Within AM05, chalcopyrite CdSiAs2 (remark: doubtful: it includes the strain energy of another functional's geometry) is found to have a formation energy per atom of -0.10 eV/atom. When it is measured, the formation enthalpy is -74.5 kJ/mol, or -0.193 eV/atom. Within WC, Sn2GeN4 (space group No. 11) (remark: doubtful: it includes the strain energy of another functional's geometry) is found to have a formation energy per atom of 0.15 eV/atom. Within PBE, SnTiBa2O6 (space group No. 225) (remark: doubtful: it includes the strain energy of another functional's geometry) is found to have a formation energy per atom of -2.61 eV/atom. Within WC, Ta5Hf3C5 (space group No. 8) (remark: doubtful: it includes the strain energy of another functional's geometry) is found to have a formation energy per atom of -0.72 eV/atom. VTiGeSi3 (space group No. 5) was studied in PBE, where its formation energy per atom equals -0.43 eV/atom. Within r2SCAN, In4Te3 (space group R-3m) (remark: doubtful: it includes the strain energy of another functional's geometry) is found to have a formation energy per atom of -0.34 eV/atom. Experimentally, In4Te3 (Pnnm) has a formation enthalpy of -235.5 kJ/mol (powder, 298.15 K, bomb calorimetry of the reaction with Te to InTe). Within rev-vdW-DF2, a sheet of MnTiI6 (space group R3) (1 layer) is found to have a formation energy per atom of -0.85 eV/atom. Within LDA, YCl (space group No. 166) is found to have a formation energy per atom of -1.67 eV/atom.